Simulation summary

Compound  Symmetry  Case  Method  Calculated band gap [eV]  expt.
C₄PbSi₃  P3m1  -  AM05  0.1  -
In₂SSe  Pmn2₁  at 2 GPa  HSE06@PBE  1.1  -
strontium calcium fluoride (SrCaF₄)  P4/mmm  -  DFT (LDA)  6.9  -
AsGa₂P  Pmn2₁  +1% biaxial strain in the (001) plane  PBEsol+D3  1.0  unstrained AsGa2P (alloy, F-43m): band gap 2.0 eV (300 K)